DFT results

Ag2 Ir3 Pt1 Rh6 Sb9 Te15 in #143 by r²SCAN+rVV10 => volume 23.1 Å³/atom
Na2BiSbS4 in P21/m by DFT-r2SCAN => volume 23.7 Å³/atom
defect stannite HgIn2Te4 by r²SCAN+rVV10 => formation energy -0.38 eV/atom
CsPbSb in P3m1, temperature: 600, bands: hse06, carriers: holes, doping: 19 by strained cells' stresses (r²SCAN) => longitudinal modulus, as AMSET was given it 33 GPa
Bi6SeO12 in R-3 by Boltzmann equation in r²SCAN => share of the lattice thermal conductivity that is tunnelling between modes at 300 K by the Boltzmann equation in r2SCAN 26.19 %, ratio of the best direction's lattice thermal conductivity to the worst's at 300 K by the Boltzmann equation in r2SCAN 1.69, lattice thermal conductivity in its worst direction at 300 K by the Boltzmann equation in r2SCAN 1.37 W/(m K), mean width of the phonons, as a share of their frequency, at 300 K by the Boltzmann equation in r2SCAN 4.75 %, mean lattice thermal conductivity in r2SCAN at 300 K 1.7 W/(m K)
Li2Ni9Si3O16 in Cm by DFT-r2SCAN => formation energy -1.82 eV/atom
La1 Sb1 Te1 in #62 by r²SCAN+rVV10 => formation energy -1.50 eV/atom
Sc1 Se1 in #194 by linear response in r²SCAN => electron-phonon coupling λ in r2SCAN 0.60
(21-31)-oriented Ag2 Ba1 Mg3 surface in #191 by DFT-r2SCAN => surface energy 0.70 J/m2
As10 Ni15 Sm6 in #176 by r²SCAN+rVV10 => density 8.78 g/cm³, energy above competing phases 6 meV/atom, states at Fermi level 0.66 per eV per atom
Al9 Co3 Cu2 in #194 by DFT-r2SCAN => density 4.78 g/cm³, energy above competing phases 64 meV/atom, cohesive energy 4.19 eV/atom, states at Fermi level 0.17 per eV per atom
Ga2 Ir1 Zn1 in #136 by DFT-r2SCAN => formation energy -0.43 eV/atom
C3 Sc1 Zr2 in #71, spin-orbit: if heavy by DFT-r2SCAN => phonon-limited resistivity at 300 K along the best direction in r2SCAN, with any correction for spin-orbit coupling 8.31 μΩ cm, ratio of the highest to the lowest resistivity by direction in r2SCAN, with any correction for spin-orbit coupling 1.44, phonon-limited resistivity at 77 K by Ziman's formula in r2SCAN, with any correction for spin-orbit coupling 0.39 μΩ cm, rise of the phonon-limited resistivity with temperature at 300 K 0.513 % per K, Drude lifetime of the electrons at 300 K in r2SCAN, with any correction for spin-orbit coupling 18.7 fs, plasma energy in r2SCAN, with any correction for spin-orbit coupling 5.14 eV
ScCuSi2As4 in I-4 by DFT-r2SCAN => computed band gap 0.98 eV
O4 Sb1 Ta1 in #33 by DFT-r2SCAN => bulk modulus 81 GPa
Ba1 La1 O13 Si3 Y3 in #147 by DFT-HSE06 => computed band gap 6.09 eV
Al2 In1 Sb3 in #156 by r²SCAN+rVV10 => volume 30.9 Å³/atom
Mg1 O6 V2 in #15, temperature: 300 by Boltzmann equation in PET-MAD, on a structure that the potential relaxed and DFT didn't => mean lattice thermal conductivity at 300 K by the Boltzmann equation in a learned potential 1.38 W/(m K), lattice thermal conductivity in its best direction at 300 K by the Boltzmann equation in a learned potential 1.50 W/(m K), lattice thermal conductivity in its worst direction at 300 K by the Boltzmann equation in a learned potential 1.29 W/(m K), ratio of the best direction's lattice thermal conductivity to the worst's at 300 K by the Boltzmann equation in a learned potential 1.17, mean lattice thermal conductivity with one isotope of each element at 300 K by the Boltzmann equation in a learned potential 1.38 W/(m K), mean width of the phonons, as a share of their frequency, at 300 K by the Boltzmann equation in a learned potential 4.72 %
(121)-oriented Rh5 Si3 surface in #55 by DFT-r2SCAN => surface energy 2.03 J/m2
Mg1 N4 Ti3 in #221 by DFT-r2SCAN => magnetic moment 0.00 μB/atom
Ga1 Sn1 Sr1 in #156 by linear response in r²SCAN => electron-phonon coupling λ in r2SCAN 0.96
Mo1 N1 in #194 by DFT-r2SCAN => phonon-limited resistivity at 300 K along the best direction 14.03 μΩ cm
CH2ClF in P21 by rev-vdW-DF2 => formation energy -0.64 eV/atom
V6GeAs in Pm-3 by DFT-r2SCAN => volume 13.2 Å³/atom
Bi3 Li3 Pb1 Te7 in #146, temperature: 600, bands: hse06, carriers: electrons, doping: 19 by AMSET without the carriers' screening of phonons (r²SCAN's bands fitted to HSE06's, with spin-orbit coupling) => share of polar phonons in the pure crystal's scattering of electrons at 600 K 90 %, rate at which polar phonons scatter electrons in the pure crystal at 600 K 110.2 per ps, Seebeck coefficient with 10¹⁹ electrons per cm³ at 600 K by AMSET -341 μV/K
CrB-type ScSi by r²SCAN, for the best-conducting or the mean polarisation (remark: above a zero of ε1 at 1.55 eV that is too damped to count) => energy of the lowest plasmon for the best-conducting or the mean polarisation 16.32 eV
ZrSn3O8 in P2/c by DFT-r2SCAN => formation energy -2.31 eV/atom
BaSe2 in C2221, temperature: 600, bands: hse06, carriers: electrons, doping: 19 by perturbation theory (r²SCAN) => electronic permittivity, as AMSET was given it 6.6
C4 N3 Ti8 in #12 by DFT-r2SCAN => bulk modulus 250 GPa
(102)-oriented Cd1 In2 P4 Sn1 surface in #121 by r²SCAN+rVV10 => surface energy 0.85 J/m2
AgBiS2 in C2/c, temperature: 300 by DFT-HSE06 => lattice thermal conductivity in its best direction at 300 K by the Boltzmann equation in HSE06 0.87 W/(m K), mean lattice thermal conductivity with one isotope of each element at 300 K by the Boltzmann equation in HSE06 0.66 W/(m K), share of the heat-carrying phonons' scattering that is by four-phonon collisions at 300 K by the Boltzmann equation in HSE06 20.0 %, free path beyond which half of the heat is carried at 300 K by the Boltzmann equation in HSE06 15.7 nm, lattice thermal conductivity along a at 300 K by the Boltzmann equation in HSE06 0.73 W/(m K), lattice thermal conductivity along b at 300 K by the Boltzmann equation in HSE06 0.57 W/(m K) [measured: AgBiS2 (alloy, Fm-3m): thermal conductivity = 0.68 W/(m K) (298 K, less the electrons' part)]
Hf2 O6 Ti1 in #60, temperature: 300 by DFT-HSE06 => lattice thermal conductivity along c at 300 K by the Boltzmann equation in HSE06 5.00 W/(m K)